DFT results

Compound, Symmetry, System, Method, Remark, Result, measured
CoNi4Si10, No. 71, [001] axis strained uniaxially by +1%, MACE-MPA-0 (machine-learned potential), -, "energy relative to the unstrained cell 0.671 meV/atom; uniaxial stress, positive in tension 1.604 GPa", -
PtNi3Si4, Pm, +3.38% shear strain between [100] and [010], DFT-LDA, -, density of states within about 0.2 eV of the Fermi level 0.273 states/eV per atom; energy relative to the unstrained cell 5.620 meV/atom; shear stress 4.301 GPa, -
CsCl-type RuSi, Pm-3m, -1.5% uniaxial strain along [001], GGA-PBEsol, -, theoretical band gap 0.00 eV, unstrained RuSi (P213): band gap = 0.26 eV (electrical transport)
CdMnTi2O6, No. 146, (0001)-plane biaxial strain: +1.5%, LDA+U, -, net magnetic moment 0.50 μB/atom, -
CaCdF4, No. 123, (100)-plane biaxial strain: -1.6%, GW (G₀W₀@PBEsol), -, theoretical band gap 7.04 eV, -
InAlAsSb, Pmm2, -, rSCAN, -, theoretical smallest direct gap 0.585 eV, -
Li2CaSi2O6, No. 148, -, DFT-LDA, -, mean electron effective mass 0.49 m_e, -
Li2PbGeS4, I-4, -1% biaxial strain in the (001) plane, GGA-PBEsol, -, volume 23.6 Å³/atom, -
Ga3AlP4, Pmm2, -1% uniaxial strain along [001], GGA-PBE, -, volume 20.8 Å³/atom, -
InGa5N6, No. 8, [001] axis strained uniaxially by +2%, PET-OMAD-S (machine-learned potential), -, "energy relative to the unstrained cell 4.305 meV/atom; uniaxial stress, positive in tension 5.732 GPa", -
Cu6Hg3As4S12, R3, +0.5% uniaxial strain along [0001], GGA-PBE, doubtful: the gap is so narrow that the bands may be inverted, mean electron effective mass 0.08 m_e, -
ordered Ba0.5Ca0.5HfO3, No. 123, at 5 gigapascals, GLLB-SC, -, mean electron effective mass 0.57 m_e, -
ScSbGe2Te2, P4mm, -, PET-OMat-S (machine-learned potential), -, formation energy -0.31 eV/atom, -
Cd2SeTe, P-4m2, -, WC, -, energy relative to the P3m1 structure -6.05 meV/atom, -
MgZn2O3, No. 156, (0001)-plane biaxial strain: +2.25%, DFT-LDA, -, volume 11.6 Å³/atom, -
PbB2GeO6, No. 148, (0001)-plane biaxial strain: -1.5%, rVV10, -, theoretical smallest direct gap 4.255 eV, -
ordered WSe1.5Te0.5, No. 164, "ordered, space group P-3m1, 6% unlike pairs", rev-vdW-DF2, doubtful: it includes the strain energy of another functional's geometry, formation energy -0.35 eV/atom, -
FeNbS4, P-6m2, +4.5% biaxial strain in the (0001) plane, vdW-DF2, -, theoretical band gap 0.00 eV, -
WB2, R-3m, -, GGA-PBEsol, -, "resistivity times mean free path, ρλ (along c) 6.459 10⁻¹⁶ Ω m²", -
B3N2P, No. 44, -, GGA-PBE, -, volume 7.8 Å³/atom, -
CoNiAl2, No. 123, (110)-plane biaxial strain: -1.2%, EAM (force field), -, volume 13.3 Å³/atom, -
Ti3Co3GeSi2, No. 174, [1-100] axis strained uniaxially by -1.2%, revTPSS, -, theoretical band gap 0.00 eV, -
ordered Al0.5In0.25Ga0.25Te0.25Se0.75, -, 2D sheet, GGA-PBE, -, theoretical smallest direct gap 1.914 eV, -
mu-Nb7Co6, -, (0001)-plane biaxial strain: -2%, GGA-PBE, -, density of states within about 0.4 eV of the Fermi level 1.071 states/eV per atom, -